Calculated properties

| Compound | Space group | System | experiment | Theory | Remark | Result |
|---|---|---|---|---|---|---|
| Cs2Ga2As2O | No. 12 | - | - | SevenNet-l3i5 (machine-learned potential) | - | Voigt–Reuss–Hill shear modulus 9.13 GPa; VRH-averaged elastic modulus E 23.65 GPa; Poisson's ratio (Voigt–Reuss–Hill average) 0.295; polycrystalline longitudinal sound velocity 2.561 km s⁻¹; polycrystalline transverse sound velocity 1.380 km s⁻¹; Debye temperature from elastic constants 150.6 K |
| BeAg2PbTe4 | No. 121 | - | - | PET-OMAD-S (machine-learned potential) | - | Voigt–Reuss–Hill shear modulus 10.36 GPa; VRH-averaged elastic modulus E 28.83 GPa; second-order elastic constant C11 53.27 GPa; second-order elastic constant C12 38.91 GPa; second-order elastic constant C13 39.44 GPa; second-order elastic constant C33 54.54 GPa |
| CsSnTeS2 | No. 1 | - | - | PET-OMat-S (machine-learned potential) | - | Voigt–Reuss–Hill shear modulus 5.24 GPa; VRH-averaged elastic modulus E 13.64 GPa; largest normal-mode wavenumber at the simulation cell's Brillouin-zone center 424.7 cm^-1; mixing energy relative to CsSnS3 and CsSnTe3 in the P-1 structure 39.85 meV per atom; Poisson's ratio (Voigt–Reuss–Hill average) 0.302; polycrystalline longitudinal sound velocity 2.211 km s⁻¹ |
| CdIn2SnAs4 | No. 121 | - | - | PET-OMAD-S (machine-learned potential) | - | Voigt–Reuss–Hill shear modulus 25.73 GPa; VRH-averaged elastic modulus E 66.60 GPa; second-order elastic constant C11 76.49 GPa; second-order elastic constant C12 43.13 GPa; second-order elastic constant C13 42.77 GPa; second-order elastic constant C33 75.15 GPa |
| Mo3Rh2Cu3 | No. 38 | - | - | PET-MAD-S 1.6 (machine-learned potential) | doubtful: it relaxed to a cell whose proportions differ from the given one's by over 8% | Voigt–Reuss–Hill shear modulus 30.33 GPa; VRH-averaged elastic modulus E 86.33 GPa; Poisson's ratio (Voigt–Reuss–Hill average) 0.423; polycrystalline longitudinal sound velocity 4.702 km s⁻¹; polycrystalline transverse sound velocity 1.718 km s⁻¹; Debye temperature from elastic constants 242.0 K |
| YRhF6 | No. 148 | - | - | DFT-PBEsol | - | Voigt–Reuss–Hill shear modulus 18.48 GPa; VRH-averaged elastic modulus E 34.62 GPa; second-order elastic constant C11 31.51 GPa; second-order elastic constant C12 -16.79 GPa; second-order elastic constant C13 10.88 GPa |
| Zr4TiZn | No. 123 | - | - | MACE-MPA-0 (machine-learned potential) | doubtful: it relaxed to a cell whose proportions differ from the given one's by over 8% | Voigt–Reuss–Hill shear modulus 29.04 GPa; VRH-averaged elastic modulus E 79.10 GPa; second-order elastic constant C11 123.4 GPa; second-order elastic constant C12 66.87 GPa; second-order elastic constant C13 92.62 GPa; second-order elastic constant C33 112.9 GPa |
| Cd5ZnTe3SSe2 | No. 8 | - | - | PET-OMat-S (machine-learned potential) | - | Voigt–Reuss–Hill shear modulus 15.06 GPa; VRH-averaged elastic modulus E 40.25 GPa; largest normal-mode wavenumber at the simulation cell's Brillouin-zone center 258.0 cm^-1; mixing energy relative to Cd5ZnS4Se2 and Cd5ZnTe4Se2 in the Cm structure 9.327 meV per atom; Poisson's ratio (Voigt–Reuss–Hill average) 0.336; polycrystalline longitudinal sound velocity 3.386 km s⁻¹ |
| Li2CoSnS4 | I-42m | - | - | DFT-PBEsol | - | Voigt–Reuss–Hill shear modulus 17.03 GPa; VRH-averaged elastic modulus E 45.52 GPa; second-order elastic constant C11 64.06 GPa; second-order elastic constant C12 50.46 GPa; second-order elastic constant C13 34.63 GPa; second-order elastic constant C33 56.08 GPa |
| In2CoNiSb2 | No. 160 | - | - | PET-OMat-S (machine-learned potential) | - | Voigt–Reuss–Hill shear modulus 37.10 GPa; VRH-averaged elastic modulus E 97.42 GPa; second-order elastic constant C11 133.7 GPa; second-order elastic constant C12 60.71 GPa; second-order elastic constant C13 65.75 GPa; second-order elastic constant C33 128.8 GPa |
| Y2Zn6Sn | P-3m1 | - | - | PET-MAD-S 1.6 (machine-learned potential) | - | Voigt–Reuss–Hill shear modulus 26.74 GPa; VRH-averaged elastic modulus E 71.65 GPa; second-order elastic constant C11 103.6 GPa; second-order elastic constant C12 55.85 GPa; second-order elastic constant C13 58.16 GPa; second-order elastic constant C33 120.8 GPa |
| Cu2PbGe3As6 | No. 1 | - | - | MACE-MPA-0 (machine-learned potential) | - | Voigt–Reuss–Hill shear modulus 16.62 GPa; VRH-averaged elastic modulus E 45.20 GPa; largest normal-mode wavenumber at the simulation cell's Brillouin-zone center 240.6 cm^-1; mixing energy relative to CuGe2As3 and CuPb2As3 in the Cc structure 4.629 meV per atom; Poisson's ratio (Voigt–Reuss–Hill average) 0.360; polycrystalline longitudinal sound velocity 3.616 km s⁻¹ |
| ordered BiOBr0.5I0.5 | No. 99 | - | - | rev-vdW-DF2 | - | Voigt–Reuss–Hill shear modulus 22.75 GPa; VRH-averaged elastic modulus E 56.45 GPa; second-order elastic constant C11 107.9 GPa; second-order elastic constant C12 47.33 GPa; second-order elastic constant C13 18.84 GPa |
| ZnCuSi | No. 216 | - | - | SevenNet-l3i5 (machine-learned potential) | - | Voigt–Reuss–Hill shear modulus 20.33 GPa; VRH-averaged elastic modulus E 56.61 GPa; second-order elastic constant C11 103.6 GPa; second-order elastic constant C12 79.12 GPa; second-order elastic constant C44 28.61 GPa; Poisson's ratio (Voigt–Reuss–Hill average) 0.392 |
| GaSb-I | - | at 2 GPa | GaSb (F-43m) at ambient pressure: C12 40.2 GPa, C44 43.2 GPa (300 K); GaSb (cubic, F-43m) at ambient pressure: Young's modulus 76 GPa (298 K); GaSb (zincblende, F-43m) at ambient pressure: shear modulus 35.4 GPa (isotropic polycrystal average), C11 88.49 GPa (single crystal, 298 K) | DFT-PBEsol | - | Voigt–Reuss–Hill shear modulus 32.68 GPa; VRH-averaged elastic modulus E 83.27 GPa; second-order elastic constant C11 91.34 GPa; second-order elastic constant C12 46.36 GPa; second-order elastic constant C44 41.99 GPa |
| RbK2OCl | No. 127 | - | - | MACE-MPA-0+D3(BJ) (machine-learned potential) | - | Voigt–Reuss–Hill shear modulus 12.65 GPa; VRH-averaged elastic modulus E 32.42 GPa; second-order elastic constant C11 40.68 GPa; second-order elastic constant C12 17.74 GPa; second-order elastic constant C13 14.25 GPa; second-order elastic constant C33 48.97 GPa |
| MgSe | Cmc21 | - | - | DFT-r2SCAN | - | Voigt–Reuss–Hill shear modulus 17.56 GPa; VRH-averaged elastic modulus E 47.19 GPa; largest normal-mode wavenumber at the simulation cell's Brillouin-zone center 317.9 cm^-1; Poisson's ratio (Voigt–Reuss–Hill average) 0.344; polycrystalline longitudinal sound velocity 4.746 km s⁻¹; polycrystalline transverse sound velocity 2.316 km s⁻¹ |
| Lu2InF7 | No. 65 | - | - | SevenNet-0 (machine-learned potential) | - | Voigt–Reuss–Hill shear modulus 29.69 GPa; VRH-averaged elastic modulus E 78.60 GPa; largest normal-mode wavenumber at the simulation cell's Brillouin-zone center 493.4 cm^-1; Poisson's ratio (Voigt–Reuss–Hill average) 0.324; polycrystalline longitudinal sound velocity 4.369 km s⁻¹; polycrystalline transverse sound velocity 2.231 km s⁻¹ |
| Zn6S2Te3Se | No. 8 | - | - | PET-MAD-S 1.6 (machine-learned potential) | - | Voigt–Reuss–Hill shear modulus 27.70 GPa; VRH-averaged elastic modulus E 71.36 GPa; Poisson's ratio (Voigt–Reuss–Hill average) 0.288; polycrystalline longitudinal sound velocity 4.235 km s⁻¹; polycrystalline transverse sound velocity 2.310 km s⁻¹; Debye temperature from elastic constants 264.2 K |
| IrRh3Cu | No. 8 | - | - | PET-OMat-S (machine-learned potential) | - | Voigt–Reuss–Hill shear modulus 116.1 GPa; VRH-averaged elastic modulus E 299.3 GPa; largest normal-mode wavenumber at the simulation cell's Brillouin-zone center 216.3 cm^-1; Poisson's ratio (Voigt–Reuss–Hill average) 0.289; polycrystalline longitudinal sound velocity 5.353 km s⁻¹; polycrystalline transverse sound velocity 2.918 km s⁻¹ |
| AuCuSb2 | No. 38 | - | - | PET-OMat-S (machine-learned potential) | - | Voigt–Reuss–Hill shear modulus 20.28 GPa; VRH-averaged elastic modulus E 55.12 GPa; Poisson's ratio (Voigt–Reuss–Hill average) 0.359; polycrystalline longitudinal sound velocity 3.239 km s⁻¹; polycrystalline transverse sound velocity 1.520 km s⁻¹; Debye temperature from elastic constants 177.0 K |
| MgNb2Ni3 | No. 123 | - | - | PET-OMat-S (machine-learned potential) | - | Voigt–Reuss–Hill shear modulus 55.77 GPa; VRH-averaged elastic modulus E 147.4 GPa; second-order elastic constant C11 218.5 GPa; second-order elastic constant C12 80.94 GPa; second-order elastic constant C13 114.8 GPa; second-order elastic constant C33 182.9 GPa |
| NaLi2N | I-4m2 | - | - | DFT-PBEsol | - | Voigt–Reuss–Hill shear modulus 13.87 GPa; VRH-averaged elastic modulus E 36.52 GPa |
| Al4NPAs2 | No. 38 | - | - | PET-MAD-S 1.6 (machine-learned potential) | - | Voigt–Reuss–Hill shear modulus 49.61 GPa; VRH-averaged elastic modulus E 125.0 GPa; Poisson's ratio (Voigt–Reuss–Hill average) 0.260; Vickers hardness H_V from an empirical formula 7.491 GPa; polycrystalline longitudinal sound velocity 6.737 km s⁻¹; polycrystalline transverse sound velocity 3.837 km s⁻¹ |
| V2WTi2 | No. 166 | - | - | SevenNet-l3i5 (machine-learned potential) | - | Voigt–Reuss–Hill shear modulus 26.72 GPa; VRH-averaged elastic modulus E 76.23 GPa; second-order elastic constant C11 215.1 GPa; second-order elastic constant C12 174.2 GPa; second-order elastic constant C13 150.7 GPa; second-order elastic constant C33 188.0 GPa |
| RbAgGaF6 | No. 5 | - | - | DFT-PBEsol | - | Voigt–Reuss–Hill shear modulus 11.36 GPa; VRH-averaged elastic modulus E 30.19 GPa; Poisson's ratio (Voigt–Reuss–Hill average) 0.329; polycrystalline longitudinal sound velocity 3.367 km s⁻¹; polycrystalline transverse sound velocity 1.700 km s⁻¹; Debye temperature from elastic constants 217.7 K |
| Zn2GeSiN4 | I-42m | - | - | PET-OMat-S (machine-learned potential) | - | Voigt–Reuss–Hill shear modulus 104.9 GPa; VRH-averaged elastic modulus E 263.1 GPa; second-order elastic constant C11 264.9 GPa; second-order elastic constant C12 142.9 GPa; second-order elastic constant C13 128.7 GPa; second-order elastic constant C33 278.0 GPa |
| Na2GeCl4 | Cmmm | - | - | DFT-PBEsol | - | Voigt–Reuss–Hill shear modulus 10.04 GPa; VRH-averaged elastic modulus E 25.18 GPa; largest normal-mode wavenumber at the simulation cell's Brillouin-zone center 223.4 cm^-1; Poisson's ratio (Voigt–Reuss–Hill average) 0.253; polycrystalline longitudinal sound velocity 3.518 km s⁻¹; polycrystalline transverse sound velocity 2.022 km s⁻¹ |
| Hg3S2Se | No. 160 | - | - | PET-OMat-S (machine-learned potential) | - | Voigt–Reuss–Hill shear modulus 16.14 GPa; VRH-averaged elastic modulus E 43.30 GPa; second-order elastic constant C11 68.54 GPa; second-order elastic constant C12 36.64 GPa; second-order elastic constant C13 30.12 GPa; second-order elastic constant C33 78.79 GPa |
| GeHf3O8 | P2/m | - | - | DFT-r2SCAN | - | Voigt–Reuss–Hill shear modulus 116.2 GPa; VRH-averaged elastic modulus E 299.8 GPa; Poisson's ratio (Voigt–Reuss–Hill average) 0.290; polycrystalline longitudinal sound velocity 6.699 km s⁻¹; polycrystalline transverse sound velocity 3.646 km s⁻¹ |
| SrCaNBr | R3m | - | - | PET-MAD-S 1.6 (machine-learned potential) | - | Voigt–Reuss–Hill shear modulus 35.79 GPa; VRH-averaged elastic modulus E 87.30 GPa; second-order elastic constant C11 107.6 GPa; second-order elastic constant C12 30.92 GPa; second-order elastic constant C13 24.63 GPa; second-order elastic constant C33 93.31 GPa |
| NaPbSb | No. 186 | - | - | DFT-PBEsol | - | Voigt–Reuss–Hill shear modulus 8.45 GPa; VRH-averaged elastic modulus E 22.40 GPa; second-order elastic constant C11 40.29 GPa; second-order elastic constant C12 21.14 GPa; second-order elastic constant C13 19.26 GPa; second-order elastic constant C33 18.46 GPa |